Simulation summary

Compound & Space group & System & Theory & Remark & Result & experimental value \\
\hline
Ni3CoGeSi3 & Pm & biaxially strained by +3% in the (010) plane & WC & - & mean density of states in a window of roughly ±0.2 eV centred on EF 0.318 states/eV per atom & - \\
Pb3ZrHf2O9 & P4mm & - & PBEsol & - & V/N 14.2 A^3/atom & - \\
Al2ScLaO6 & P4/nbm & - & MACE-MPA-0 (machine-learned potential) & - & ΔEf -3.31 eV per atom & - \\
Al & Fm-3m & -3.6% biaxial strain in the (110) plane, other dimensions held & PBEsol & - & total density of states (TDOS) at EF 0.371 states/eV per atom; average electron speed at the Fermi level 14.31 10⁵ m/s; E_strained − E_unstrained 26.75 meV per atom; mean in-plane stress (negative in compression) -8.298 GPa & - \\
Ti2ZrSr3O9 & Cmmm & biaxially strained by -1.5% in the (001) plane & r2SCAN & - & me* 0.67 mₑ & - \\
Ga3B3N4P2 & P3m1 & - & PBE+rVV10L & - & mean density of states in a window of roughly ±0.4 eV centred on EF 0.239 states/eV per atom & - \\
MoC & P63/mmc & - & PBEsol & - & mean density of states in a window of roughly ±0.2 eV centred on EF 0.337 states/eV per atom & - \\
face-centered cubic Ag & - & - & r2SCAN & - & stiffness matrix element C44 45.76 GPa; Poisson's ratio (Voigt–Reuss–Hill average) 0.368; longitudinal acoustic velocity (polycrystalline average) 3.731 km s⁻¹; speed of sound (shear waves, polycrystal) 1.704 km s⁻¹; Debye temperature ΘD from the average sound velocity 221.0 K & C44 43.7 GPa (single crystal), Poisson's ratio 0.367 (fcc), longitudinal speed of sound 3.8 km/s, transverse speed of sound 1.61 km/s (polycrystal, 295 K), Debye temperature 225 K (bulk) \\
delafossite AlAgO2 & R-3m & - & r2SCAN & - & lowest zone-centre optic mode frequency (negative when imaginary) -57.44 1/cm; orientationally averaged electronic relative permittivity εr,∞ 4.997; n∞ (orientational average) 2.235 & - \\
ScGaN2 & R-3m & - & revPBE & - & V/N 10.9 A^3/atom & - \\
Ba3SrMn4O12 & P-3m1 & - & rSCAN & not the ground state & largest on-site spin moment 2.711 μB & - \\
GeSc2Se2Te2 & - & nanosheet & rev-vdW-DF2 & - & ΔEf -1.06 eV per atom & - \\
ZnCoOTe & R3m & - & PBE & - & mean density of states in a window of roughly ±0.2 eV centred on EF 0.530 states/eV per atom; average electron speed at the Fermi level 2.261 10⁵ m/s & - \\
Pt2EuCP & Cmcm & - & PBE+U & - & largest on-site spin moment 6.660 μB & - \\
Bi3Sr5 & P63/mcm & +2.25% strain applied along the [1-100] axis & PBEsol & - & mean density of states in a window of roughly ±0.4 eV centred on EF 0.339 states/eV per atom; E_strained − E_unstrained 3.610 meV per atom; σ_uniaxial (tensile > 0) 1.379 GPa & - \\
HgZnI4 & P-4m2 & -0.8% strain applied along the [100] axis & PBE+D3(BJ) & without LO-TO splitting & ω_max(Γ) 197 1/cm & - \\